DFT results

DFT-PBE run on Pb3ZrTi2O9 (space group Cmm2), +1.2% uniaxial strain along [010] finished: longest O bond length in the first coordination shell = 2.108 angstrom, mean transverse normal strain = -0.980 %
DFT-PBE run on Li2NbBiO6 (space group R3, #146) finished: calculated direct gap Eg,dir = 1.575 eV
HSE06@PBE run on Al3PAs2 (space group Cm) finished: calculated Eg = 2.09 eV
DFT-HSE06 run on LaLuSc2O6 (space group P-3m1, #164), +1% equibiaxial strain in (0001) finished: calculated Eg = 4.82 eV
DFT-PBE run on cubic VC finished: a = 4.154 angstrom, mass density = 5.834 g cm⁻³, average nearest-neighbor distance = 2.077 angstrom; vs expt.: a = 4.15 Å (NaCl type), density 5.81 g/cm³ (NaCl type, theoretical density)
DFT-PBEsol run on ZnLa2O4 (space group I4/mmm), +2.25% shear strain between [110] and [001] finished: average nearest-neighbor distance = 2.134 angstrom, d_min(La–first shell) = 2.275 angstrom, longest La bond length in the first coordination shell = 2.275 angstrom
DFT-PBE run on RbLiTa2O6 (space group R3, #146), same cell size and shape as KLiTa2O6 finished: average nearest-neighbor distance = 2.027 angstrom, mean distance between the rubidium site and the 12 closest atoms = 2.838 angstrom
rev-vdW-DF2 run on Bi, sheet finished: average in-plane Young's modulus of the sheet = 24.18 N/m
DFT-r2SCAN run on AgSrLaTeO6 (space group F-43m) finished: atomic volume = 14.2 Å^3/atom
SevenNet-l3i5 (machine-learned potential) run on GeSi3 (space group Pmn21) finished: atomic volume = 21.2 Å^3/atom
DFT-PBEsol run on hcp Hf (space group P63/mmc) finished: bulk modulus = 122 GPa; vs expt.: bulk modulus 108 GPa (298 K)
PET-OMAD-S (machine-learned potential) run on rock-salt HgSe finished: atomic volume = 22.7 Å^3/atom; vs expt.: HgSe (F-43m): volume 27.98 Å³/atom (diffraction)
MACE-MPA-0 (machine-learned potential) run on SrBaH4 (space group P4/mmm, #123) finished: single-crystal elastic constant C44 = 24.00 GPa
DFT-PBEsol run on MoTaS2Se2 (space group P3m1, #156), same cell size and shape as MoReS2Se2 finished: DOS within ~0.4 eV of EF = 0.345 states/eV per atom
rSCAN run on SiSe2 (space group P3121) (remark: doubtful: it includes the strain energy of another functional's geometry) finished: energy difference ΔE with respect to the P6222 phase = -150.6 meV per atom
DFT-PBE run on TaNbO5 (space group P21/m, #11), -1.5% equibiaxial strain in (001) finished: longest Nb bond length in the first coordination shell = 2.329 angstrom, strain component in the direction normal to (001) = 1.054 %